AgNCO [Cmcm] by HSE06+D3 (remark: doubtful: it relaxed to a cell whose proportions differ from the given one's by over 8%) -> calculated minimum direct energy gap 3.768 eV
Cu2ZnSnS4 [Aem2] by PET-MAD-S 1.6 (machine-learned potential) -> V/N 20.1 A^3/atom; vs lab value: Cu2ZnSnS4 (I-4): volume 20.02 Å³/atom (293 K, diffraction)